SnWO4 (Cmmm), (100) facet, 6.8 Å film; RPBE; calculated band gap: 0.0 eV [experiment: bulk SnWO4 (β, P213): optical gap = 2.91 eV (powder, microcubes)]
Zn2BeS2Se (P3m1); HSE06@PBE; calculated band gap: 3.2 eV
Bi2Te3 (R-3m), sheet, 2 layers; PBE+D3; calculated band gap: 0.6 eV [experiment: Bi2Te3 (rhombohedral tetradymite, R-3m): band gap = 0.14 eV (film, 10 layers, 300 K, ARPES)]
Ag2CO3 (P21/m), (001) facet, 4.9 Å film; HSE06@PBE; calculated band gap: 2.9 eV [experiment: bulk Ag2CO3 (monoclinic, P21/m): band gap = 2.5 eV]
InGaO3 (Pna21); HSE06@PBE; calculated band gap: 2.9 eV [experiment: InGaO3 (β-Ga2O3 type, C2/m): band gap = 3.3 eV (approximate)]
4H-SnS2 (P63mc), two-dimensional crystal, 3 layers; HSEsol; calculated band gap: 2.1 eV [experiment: bulk SnS2 (4-layer polytype, P63mc): band gap = 2.22 eV (optical absorption)]
HfZrS4 (C2/m), sheet, 2 layers; PBE+D3(BJ); calculated band gap: 1.0 eV
Ag2KPS4 (I222); DFT-PBE; calculated band gap: 1.2 eV [experiment: Ag2KPS4 (I-42m): band gap = 2.92 eV (powder, optical absorption edge)]
ordered SnS0.25Se1.75 (Pm), two-dimensional crystal, 2 layers; r2SCAN+D3(BJ)-ATM; calculated band gap: 1.0 eV
Zr3Si3N8 (C2); GLLB-SC; calculated band gap: 3.4 eV
Ba3SrF4I4 (I4mm); HSE06@PBE; calculated band gap: 5.2 eV
GaYO3 (I4/mcm); HSE06@PBE; calculated band gap: 5.5 eV
InSc2N3 (I4/mmm); DFT-HSE06; calculated band gap: 1.5 eV
ordered Ga0.5Al0.5N (Cm), (010) facet, 6.3 Å film; HSE06@PBE; calculated band gap: 3.6 eV
Zn2CuNi (Pmmm), (110) facet, 6.3 Å film; DFT-PBEsol; calculated band gap: 0.0 eV
D019 Mg0.25Cd0.75 (P63/mmc), (0001) facet, 10.1 Å film; DFT-PBE; calculated band gap: 0.0 eV [experiment: bulk MgCd3 (DO_19, P63/mmc): band gap = 0 eV (a metal, no gap)]